Simulation summary

| compound | symmetry | system | method | remark | result | experiment |
|---|---|---|---|---|---|---|
| Zn$_5$Mg$_3$S$_6$Se$_2$ | P3m1 | - | PET-MAD-S 1.6 (machine-learned potential) | - | elastic stiffness constant C$_{44}$ 21.01 GPa; VRH Poisson's ratio 0.318; longitudinal sound velocity v$_l$ (polycrystalline) 5.237 km/s; polycrystalline shear wave velocity 2.704 km/s; Debye temperature (elastic) 324.1 K | - |
| Zn$_7$Nb$_6$ | R$\bar{3}$m | - | DFT (r2SCAN) | - | mean atomic volume 15.4 A^3/atom | - |
| RhAuGeS$_4$ | Imma | - | SCAN | doubtful: it includes the strain energy of another functional's geometry | formation energy from the elements -0.45 eV per atom | - |
| Cu$_2$CdSnSe$_4$ (copper cadmium tin selenide) | Fmm2 | - | DFT (PBEsol) | - | mean atomic volume 24.1 A^3/atom | Cu2CdSnSe4 (I-42m): volume 24.26 Å³/atom (diffraction) |
| Co$_6$Rh | C2/m | - | PET-OMat-S (machine-learned potential) | - | bulk modulus B 167 GPa | - |
| MoSnS$_2$Se$_2$ | Pm | - | DFT-LDA | - | density of states within about 0.2 eV of the Fermi energy 0.349 states/eV per atom | - |
| PbFe$_5$ | P4/mmm | - | PET-OMat-S (machine-learned potential) | - | formation energy from the elements 0.29 eV per atom | - |
| Cu$_4$AgPt$_3$ | Pmm2 | - | EAM (force field) | - | mean atomic volume 13.2 A^3/atom | - |
| Y8P4TeSe3 | Imm2 | - | DFT (r2SCAN) | - | a 4.031 Å; cell parameter along the b axis 27.58 Å; c-axis lattice parameter 6.979 Å; density ρ 5.135 g cm⁻³; mean nearest-neighbor separation 2.830 Å; min. P–1NN distance 2.757 Å | - |
| FeMnSi | Cm | - | v2-sregTM | - | maximum spin magnetic moment on a single atom 2.063 μB | - |
| HgZn$_2$Co$_3$Zr$_3$ | Amm2 | - | SevenNet-l3i5 (machine-learned potential) | - | mean atomic volume 16.3 A^3/atom | - |
| C$_8$H$_6$Te$_2$ | P2$_1$/c | - | r2SCAN+D4 | - | frequency of the lowest Γ-point optical mode (negative values denote imaginary frequencies) 29.45 cm-1; average high-frequency dielectric constant 3.867; orientationally averaged refractive index in the long-wavelength limit 1.967 | - |
| ZnFe$_2$Si | P4/mmm | +1.5% uniaxial strain along [001] | TM | - | magnetic moment per atom 0.34 μB/atom | - |
| rocksaline MoMgN$_2$ | - | +1% uniaxial strain along [11-20], other dimensions held | CHGNet 0.3.0+D3(BJ) (machine-learned potential) | - | E$_{strained}$ − E$_{unstrained}$ 1.085 meV per atom; stress along the uniaxial loading direction (positive for tension) 3.603 GPa | - |
| Hf$_2$N$_2$O | C2/m | - | DFT (r2SCAN) | - | density ρ 11.36 g cm⁻³; mean nearest-neighbor separation 2.114 Å; a 13.59 Å; cell parameter along the b axis 3.239 Å; c-axis lattice parameter 8.124 Å; lattice angle β of the conventional cell 100.4 deg | - |
| Cs2NaCoC6N6 | Fm-3m | - | MACE-MPA-0 (machine-learned potential) | - | mean atomic volume 20.8 A^3/atom | - |